Computed values

Task: estimate the the static χ⁽²⁾, static, by perturbation theory result for Al1 F3 H2 O2 Pb1 (P-1).
Answer: largest static nonlinear optical coefficient d for parallel polarisations 0.00 pm/V and powder-averaged static SHG coefficient 0.00 pm/V

Q: What does a learned potential, on a structure that the potential relaxed and DFT didn't give for C1 La5 Sn3 (P6₃/mcm)?
A: The volume of the MLFF-optimized structure without DFT optimization is 29.49 Å^3/atom, the MLFF formation energy E_form of the MLFF-optimised structure without DFT re-optimisation is -0.729 eV/atom and the ΔE_MLIP vs. competing phases (MLIP-relaxed, not DFT-relaxed) is 31 meV per atom.

Q: What does r2SCAN give for Ge1 La1 Ni4 (P-6m2)?
A: The calculated energy band gap is 0.00 eV.

Task: estimate the r²SCAN+rVV10 result for Au1 Cd1 Cs1 Se2 (Cmme).
Answer: mass density 6.62 g/cc, energy relative to the most stable decomposition products -20 meV per atom and crystal binding energy relative to isolated atoms 3.11 eV/atom

Q: What does r²SCAN+rVV10 give for Ni1 O4 Te1 (Cmmm)?
A: The average volume per atom is 10.8 Å^3/atom.

Experiment gives NiSi (Pnma) a volume of 12.09 Å³/atom (diffraction).
Task: estimate the PBEsol, at 300 K with vibrations result for B20 NiSi (P213).
Answer: atomic volume at 300 K with phonon contributions (PBEsol) 11.30 Å^3/atom

Q: What does r²SCAN+rVV10 give for Tl2ZnGeTe4 (I-42m)?
A: The mass density is 7.21 g/cc, the energy relative to the most stable decomposition products is -6 meV per atom and the crystal binding energy relative to isolated atoms is 2.88 eV/atom.

Task: estimate the r2SCAN result for BaBO2(OH) (P21/c).
Answer: mass density 4.47 g/cc, energy relative to the most stable decomposition products -10 meV per atom and crystal binding energy relative to isolated atoms 5.71 eV/atom